crystal; space group; system; expt.; theory; remark; result
zircon-type ScAsO4; I41/amd; -; -; r2SCAN+rVV10; -; volume 11.4 Å³/atom
Ca3Sn2GeTe6; P-3m1; (01-14) surface; -; r2SCAN+rVV10; -; ionization potential 4.37 eV
LiCa₃YMg₃SeS₇; Cm, No. 8; -; -; r²SCAN; -; volume 20.6 Å³/atom
Ta₁₂InGa₃SnC₈; P3m1, No. 156; -; -; r²SCAN; -; magnetic moment 0.00 μB/atom
NdYBI₂Br₆; P1, No. 1; -; -; r²SCAN; 4f levels left out; theoretical band gap 2.87 eV
Mg₂₄Zn₇GeO₃₂; Pm3̄m, No. 221; -; -; r²SCAN; -; magnetic moment 0.00 μB/atom
VMo₃C₃; Pm3̄m, No. 221; -; -; r²SCAN; -; "density 8.16 g/cm³; energy above competing phases 168 meV/atom; cohesive energy 6.46 eV/atom; states at Fermi level 0.54 per eV per atom"
rutile MoO2; P42/mnm; face: (0 0 1); -; r2SCAN, with faces that a learned potential relaxed and DFT didn't; -; formation energy of a 5 nm particle, from slabs that a learned potential relaxed and DFT didn't -1.895 eV per atom
Ni₅O₆; C2/m, No. 12; -; -; HSE06; -; volume 9.6 Å³/atom
Bi₃O₃(AsO₄); R3m, No. 160; (134̄1)-oriented surface; -; r²SCAN; -; surface energy 0.51 J/m2
NiMnO3; R3c; -; NiMnO3 (rhombohedral, R-3): band gap 2.2 eV (nanostructure, UV-visible absorption); HSE06; -; theoretical band gap 1.51 eV
Mg2PdO4; Imma; -; -; r2SCAN+rVV10; -; magnetic moment 0.00 μB/atom
SrZn₅; P6/mmm, No. 191; (213̄2)-oriented surface; -; r²SCAN; -; work function 3.43 eV
Nb₄C₅; Pm, No. 6; -; -; r²SCAN; -; magnetic moment 0.00 μB/atom
Ta₅Ge₂Si; I4/mcm, No. 140; -; -; r²SCAN; -; volume 16.2 Å³/atom
CuRh2Se2S2; F-43m; -; -; r²SCAN; -; bulk modulus 108 GPa